DFT results

PET-OMAD-S+D3(BJ) (machine-learned potential) predicts that tetragonal RbKHgTe (I-4m2) has a volume of 33 Å³ per atom. Measurements on unstrained Ba2Bi3 (Immm) find a volume of 38.43 Å³/atom (293 K, diffraction). GGA-PBEsol gives orthorhombic Ba2Bi3 (Immm) (biaxial ε_∥ = -1%, (001) plane) a volume of 37 Å³ per atom. CHGNet 0.3.0 (machine-learned potential) predicts that monoclinic gadolinium niobate (P2/c) has a volume of 13 Å³ per atom. HISS predicts that SrFeCoSi2 (I-4m2) has a volume of 17 Å³ per atom.